WNbCN in Pmma, no. 51
functional: HSE06
calculated band gap E_g: 0.00 eV

AgAlSe2 in R-3m, no. 166
functional: WC
cell volume per atom: 22.9 Å³ per atom
measured: AgAlSe2 (I-42d): volume = 23.83 Å³/atom (diffraction)

Ti2Rh2SbAs in P-4m2
functional: r2SCAN
remark: doubtful
CBM effective mass: 0.65 m0

ScReNi4 in F-43m, no. 216
functional: PBEsol
lowest Γ-point phonon frequency excluding acoustic modes (imaginary reported as negative): 35.99 1/cm

Ti3Ge in Pm-3n, no. 223
functional: PET-OMAD-S (machine-learned potential)
E_f: -0.48 eV per atom

Sn4Zn2S3Se3 in P3m1, no. 156, on the lattice of Hg4Zn2S3Se3
functional: HSE06
calculated band gap E_g: 0.00 eV

BiTeF in P3m1, no. 156, +1.6% uniaxial strain along [11-20], other dimensions held
functional: rVV10
strain energy E_s: 1.814 meV atom⁻¹
uniaxial normal stress (compression negative): 1.387 GPa

Sr2Au in Pnnm, +2.4% biaxial strain in the (010) plane, other dimensions held
functional: HSE06
calculated band gap E_g: 0.00 eV

Cd4SSeTe2 in R3m, no. 160, -1% biaxial strain in the (0001) plane
functional: HSE06
lowest Γ-point phonon frequency excluding acoustic modes (imaginary reported as negative): 25.31 1/cm

L12 FePd3, +3% biaxial strain in the (110) plane
functional: MEAM (force field)
remark: without LO-TO splitting
top zone-centre optical mode: 201 1/cm

LuRhPtAu in Pmmm
functional: HSE06
remark: without LO-TO splitting
top zone-centre optical mode: 168 1/cm

SrCdAsI in R-3m, -1% biaxial strain in the (0001) plane
functional: rVV10
remark: without LO-TO splitting
top zone-centre optical mode: 173 1/cm

Cd2PtO4 in Pbam
functional: HSE06
lowest Γ-point phonon frequency excluding acoustic modes (imaginary reported as negative): 73.03 1/cm

RbAuC2 in P4/mmm, no. 123, on the lattice of KAuC2
functional: HSE06+BSE
binding energy E_bind of the lowest momentum-direct exciton: 0.731 eV

LiTiNO in P-6m2, no. 187
functional: PBEsol
remark: without LO-TO splitting
top zone-centre optical mode: 620 1/cm

MoSTe in Cm, no. 8
functional: r2SCAN+D3(BJ)
calculated minimum direct energy gap: 1.341 eV

Ba2Lu2O5 in P4/mmm, -3% biaxial strain in the (001) plane
functional: r2SCAN
cell volume per atom: 16.7 Å³ per atom

NbTi3Si4 in Pmm2
functional: LDA
average DOS within approximately ±0.2 eV of the Fermi level: 0.518 states/eV per atom

InAlPSb in Pmm2, no. 25, at 3 GPa
functional: r2SCAN+D4
calculated minimum direct energy gap: 0.729 eV

Ti2SnS5Se in P3m1, no. 156
functional: r2SCAN+D3(BJ)
E_f: -1.19 eV per atom

InTaF6 in R-3
functional: r2SCAN
E_f: -3.10 eV per atom

AuCuAl2Se4 in I-4, no. 82, +1.12% shear strain between [100] and [001]
functional: r2SCAN
remark: without LO-TO splitting
top zone-centre optical mode: 367 1/cm

SrAuP in P6_3/mmc, no. 194
functional: PET-OMat-S (machine-learned potential)
cell volume per atom: 23.6 Å³ per atom

SrHfO3 in Cmcm, -1.5% biaxial strain in the (001) plane
functional: r2SCAN
calculated band gap E_g: 3.61 eV
measured: unstrained SrHfO3 (cubic perovskite, Pm-3m): band gap = 6.1 eV

3R-MoSe2, +1.5% uniaxial strain along [11-20]
functional: r2SCAN+D3(BJ)
calculated band gap E_g: 0.96 eV
measured: MoSe2 (R3m): optical gap = 1.54 eV (nanostructure, 1 layer, photoluminescence)

Sn3GeS4 in Pm, no. 6
functional: HSE06
calculated minimum direct energy gap: 1.664 eV
measured: Ge0.25Sn0.75S (Pnma): smallest direct gap = 1.31 eV (nanostructure, diffuse reflectance)

Sr2AlBiO6 in I4/m, no. 87
functional: r2SCAN
calculated band gap E_g: 1.39 eV

RbNaAg2Se2 in P-3m1, no. 164
functional: HSE06
cell volume per atom: 26.0 Å³ per atom

SrZnOTe in P6_3mc, no. 186
functional: MS0
hole effective mass (harmonic mean over directions): 0.318 m0

MgLuNO in Pmma, no. 51
functional: BEEF-vdW
hole effective mass (harmonic mean over directions): 0.476 m0

CaZn2WO6 in R3, no. 146
functional: PBEsol
static dielectric constant: 20.9

CrSBr in Pmmn, no. 59
functional: HSE06
remark: doubtful: it includes the strain energy of another functional's geometry
E_f: -1.10 eV per atom